First-principles data

Mg3AlN3 [P63/mmc]; r2SCAN (remark: without LO-TO splitting); top optical phonon: 1020 cm⁻¹
monoclinic NbTe2 [C2/m]; BLYP; density of states within about 0.2 eV of the Fermi level: 0.452 states/eV per atom
Co4AgCu [Amm2]; HSE06; volume: 13.3 Å³ per atom
ordered Cd0.25Hg0.75Te [R3m]; Stillinger-Weber (force field); volume: 33.8 Å³ per atom
TaP2 (tantalum phosphide) [P6/mmm]; PET-MAD-S 1.6 (machine-learned potential) (remark: doubtful: it relaxed to a cell whose proportions differ from the given one's by over 8%); energy of formation: 0.38 eV per atom
BaCaCu8As4 (barium calcium copper arsenide) [C2/m]; HSE06; density of states within about 0.4 eV of the Fermi level: 0.265 states/eV per atom
C16H4F6P2S2 [P-1]; HSE06+D3; calculated smallest direct gap: 2.492 eV; hole mass (harmonic mean over directions): 2.624 m_e
Cu2Ti3O8 (copper titanium oxide) [C2/m]; PBEsol; volume: 10.7 Å³ per atom
BaAl2O4 (barium aluminum oxide) [P6322], uniaxial strain ∥ [0001]: -1.2%; HSE06; volume: 14.8 Å³ per atom [experimental value: unstrained BaAl2O4 (P6322): volume 14.82 Å³/atom (diffraction)]
Au2Cu intermetallic [Cmcm], +1% (001) biaxial strain; PET-MAD-S 1.6 (machine-learned potential); volume: 15.9 Å³ per atom
BaZn2Si2O7 [Cmcm], +1.5% shear strain between [100] and [001]; PBEsol; calculated smallest direct gap: 3.534 eV
MnIr5Al4 intermetallic [P4/mmm]; r2SCAN; density of states within about 0.2 eV of the Fermi level: 0.163 states/eV per atom; spin polarisation near the Fermi level: 43.50 %; largest spin moment on one atom: 3.946 μB
BaAl2NbO6 (barium aluminum niobium oxide) [I-42m], under 2 GPa pressure; PBEsol; volume: 10.4 Å³ per atom
Sc3Ag2Hg intermetallic [P4/mmm]; PBEsol; density of states within about 0.2 eV of the Fermi level: 0.863 states/eV per atom
Ba2BiTaO6 [C2/m], -3% biaxial strain in the (010) plane; HLE16 (remark: doubtful); mean electron mass: 0.79 electron masses
MoSe2 (molybdenum selenide) [P-6m2], under 1 GPa pressure; rev-vdW-DF2; volume: 20.6 Å³ per atom